crystal  space group  case  method  volume per atom [Å³/atom]  expt.
La2O(O2)2  C2/m  no spin  r2SCAN  14  -
Co2O3 (cobalt oxide)  C2/c  -  r²SCAN+U+rVV10  11  -
BaYPd2 intermetallic  Pmmn  -  r2SCAN  27  -
MgSn2O3 (magnesium tin oxide)  Pnma  -  r2SCAN  16  -
Sc3MoN4  P2/c  -  r²SCAN+rVV10  11  -
NH4Cu2Mg2Br7  Pc  -  r2SCAN  22  -
MoO3 (molybdenum oxide)  P213  -  r²SCAN+U  17  MoO3 (Pnma): volume = 12.69 Å³/atom (diffraction)
Cu2Se  C2/c  -  r2SCAN  18  Cu2Se (F-43m): volume = 16.60 Å³/atom (diffraction)
CsPt2Ge (cesium platinum germanide)  P63/mmc  -  r2SCAN  27  -
RbSc2Ti3N6 (rubidium scandium titanium nitride)  P21/m  -  r2SCAN  15  -
K2TlSc3O6  C2/m  -  HSEsol  14  -
CrPO4  Pnma  -  r2SCAN  11  CrPO4 (Imma): volume = 11.74 Å³/atom (diffraction)
Ag3(SO4)4  I-42d  -  r2SCAN  13  -
Zr15Ag2Hg2Sb (zirconium silver mercury antimonide)  P42/m  -  r²SCAN+rVV10  21  -
RbY2AsTe2  P63/mmc  -  r²SCAN+rVV10  32  -
BaTi4O9 (barium titanium oxide)  Pmmn  -  HSE06  12  -
BaBe3B (barium beryllium boride)  P63/mmc  -  r2SCAN  16  -
NaTa7W10Sb2 (sodium tantalum tungsten antimonide)  P4/mmm  -  r2SCAN  18  -
Ge2O3  R-3c  -  r2SCAN  17  -
ZnAlSbTe  Pca21  -  r²SCAN+rVV10  29  -
In4Se3S3  I41md  -  r²SCAN+rVV10  25  -
V2O5·3H2O  P1  -  r²SCAN+rVV10  10  -
Pb2Mn5O12  C2/m  -  r²SCAN+U+rVV10  13  -
Sr4HfO6 (strontium hafnium oxide)  R-3c  -  r2SCAN  16  -
Cs3Be2AsS2  C2/m  -  HSE06+D3  27  -
Re4MnC3 (rhenium manganese carbide)  P-6m2  -  r2SCAN  11  -
AgPd3Hf4Ti8S24  P-31m  -  r2SCAN  19  -
CuSb16F47  P1  ISPIN = 1  optB86b-vdW  16  -
La3Pd3Pb2 intermetallic  P63/mcm  -  PBEsol  26  -
Co3V8O24 (cobalt vanadium oxide)  P-1  -  r²SCAN+U  11  -
Ac3Pd12ThS16 (actinium palladium thorium sulfide)  Fm-3  -  r2SCAN  20  -
cubic Hf3N4  I-43d  -  r2SCAN  11  volume = 10.75 Å³/atom (diffraction)